When an In substitutional on Ge (In_Ge) in Ru4GeSi3 in R3, #146 (on 1 of 4 sublattice sites) is calculated with r²SCAN, the a-axis lattice constant is 6.695 Å, the lattice parameter c is 8.392 Å, the average distance from the dopant site to its 13 nearest neighbors is 2.797 Å and the ΔV_atom/V_atom is 1.518 %. When InAlN2 in I-42d is calculated with PET-MAD-S 1.6+D3(BJ) (machine-learned potential), the average volume per atom is 13 Å^3/atom. When PdHfSi in Pnma, #62 is calculated with GGA-PBE, the a-axis lattice constant is 6.604 Å, the lattice parameter b is 3.897 Å, the lattice parameter c is 7.615 Å, the crystal density is 10.61 g/cm³, the average nearest-neighbor distance is 2.580 Å and the minimum nearest-neighbour distance is 2.497 Å. Experiment gives PdHfSi (Pnma) a = 6.57, b = 3.874, c = 7.565 Å (diffraction, on the paper's own axes). We ran GGA-PBE on a diamond cubic Si(111) slab (9.4 Å thick hydrogen-passivated film) and found that its surface energy referenced to the bulk and molecular H2 is 0.113 J/m². When a zinc blende SiGe(110) slab in F-43m, #216 (6.0 Å thick hydrogen-passivated film) is calculated with DFT-LDA, the calculated min. direct gap is 1.532 eV. When the (11-20) surface of In2GaAlN4 in P3m1 (5.1 Å film) is calculated with PBE0@PBE, the calculated min. direct gap is 2.298 eV. When Al3Ga2In4Sb3As6 in Cm, #8 is calculated with HSE (remark: doubtful: it includes the strain energy of another functional's geometry), the E_mix (ref. Ga2AlSbAs2 and In2AlSbAs2, both P3m1) is 3.417 meV per atom. When Ni2CuO4 in Fd-3m, #227 is calculated with GGA-PBE, the crystal density is 5.888 g/cm³, the average nearest-neighbor distance is 1.951 Å, the a-axis lattice constant is 8.206 Å, the mean separation ⟨d⟩ between nickel and its 4 closest neighbors is 1.948 Å and the mean separation ⟨d⟩ between copper and its 4 closest neighbors is 1.967 Å.